{"formula": "D024 ZrPd3", "sg": "P63/mmc, no. 194", "experiment": "formation enthalpy = -338 kJ/mol", "xc": "r²SCAN", "ΔHf [eV atom⁻¹]": -0.85}
{"formula": "WSe2, doped with 10^20.6 cm⁻³ Nb, grown at 1100 °C with anion share 0.65", "xc": "r²SCAN", "log₁₀(p/cm⁻³)": 20.60, "acceptor binding energy [eV]": 0.0823, "chemical-potential supersaturation [eV]": -0.328}
{"formula": "Ca3Pd13Sb2", "sg": "Cmmm", "xc": "r²SCAN", "atomic volume [Å3/atom]": 18.6}
{"formula": "Nd4HfTi3O14", "sg": "R-3m, no. 166", "xc": "r²SCAN", "ΔHf [eV atom⁻¹]": -3.61}
{"formula": "CaLaCu4", "sg": "P6/mmm, no. 191", "case": "H_i", "xc": "r²SCAN", "interstitial hydrogen binding energy [eV]": 0.45, "ΔV_rel(H_i) [Å^3]": 1.8, "difference in total cell magnetic moment (with minus without one interstitial H atom) [μB]": 0.00}
{"formula": "Y2Ni2I", "sg": "P63/mmc", "xc": "r²SCAN", "weighted surface energy γ̄ (Wulff shape) [J/m2]": 0.64, "relative area of the most exposed facet family in the Wulff construction [%]": 56, "flatness of the crystal's equilibrium form": 2.93, "Wulff shape elongation": 1, "sphericity of the equilibrium crystal shape": 0.77, "E_f of a 5 nm nanoparticle [eV atom⁻¹]": -0.578}
{"formula": "AcPd2Al", "sg": "R-3m", "xc": "r²SCAN", "ΔHf [eV atom⁻¹]": -0.90}
{"formula": "KGdO2", "sg": "R-3m, no. 166", "xc": "r²SCAN", "weighted surface energy γ̄ (Wulff shape) [J/m2]": 0.64, "relative area of the most exposed facet family in the Wulff construction [%]": 86, "flatness of the crystal's equilibrium form": 1.07, "Wulff shape elongation": 1, "sphericity of the equilibrium crystal shape": 0.84, "E_f of a 5 nm nanoparticle [eV atom⁻¹]": -2.821}